anatase-type SnO2 [I41/amd] (in the ZrO2 lattice) was studied in DFT-PBEsol (remark: without LO-TO splitting), where its highest-frequency Γ mode without LO–TO splitting equals 710 cm⁻¹. When unstrained SnO2 (rutile, P42/mnm) is measured, the highest zone-centre phonon is 779.5 cm⁻¹ (powder, 80 K, Raman spectroscopy).
Within DFT-PBEsol, trigonal Co1 H6 K2 Ni1 [P-3m1] (remark: without LO-TO splitting) is found to have a highest-frequency Γ mode without LO–TO splitting of 1561 cm⁻¹.
Within DFT-PBEsol, tetragonal Co1 Pd2 Sc1 [P4/mmm] (remark: without LO-TO splitting) is found to have a highest-frequency Γ mode without LO–TO splitting of 251 cm⁻¹.
Within hybrid DFT (HSE06), tetragonal Ba2 Ga1 O1 Sr1 [P4/mmm] (remark: without LO-TO splitting) is found to have a highest-frequency Γ mode without LO–TO splitting of 258 cm⁻¹.
ZrIrCuIn [F-43m] was studied in PET-OMat-S (machine-learned potential) (remark: without LO-TO splitting), where its highest-frequency Γ mode without LO–TO splitting equals 179 cm⁻¹.
rhombohedral Cd1 Cl6 Ge1 [R-3] was studied in DFT-PBEsol (remark: without LO-TO splitting), where its highest-frequency Γ mode without LO–TO splitting equals 313 cm⁻¹.
HoFe3B2 [P6/mmm] was studied in MACE-MPA-0 (machine-learned potential) (remark: without LO-TO splitting), where its highest-frequency Γ mode without LO–TO splitting equals 634 cm⁻¹.
cubic N1 Zr4 [Pm-3m] was studied in PET-OMat-S (machine-learned potential) (remark: without LO-TO splitting), where its highest-frequency Γ mode without LO–TO splitting equals 446 cm⁻¹.